DFT results

Crystal & Symmetry & Functional & Result & expt. \\
\hline
rock-salt CdS & - & r²SCAN & calculated minimum direct energy gap 2.39 eV & CdS (P63mc): band gap 2.42 eV \\
Ba3TaNb5Si4O26 & Cm & Meep, on r2SCAN with the gap of HSE06 & wire-grid polarisation extinction ratio for 193 nm light 47.5 dB; optical transmission through the wire-grid polarizer (WGP) at 193 nm 28 % & - \\
orthorhombic TiGa$_2$O$_5$ & Pnma & r²SCAN & modulus of elasticity in shear 54 GPa; Young modulus 143 GPa & - \\
tetragonal SnGaCsTe$_4$ & P4/n & r2SCAN+rVV10 & formation energy from the elements -0.57 eV per atom & - \\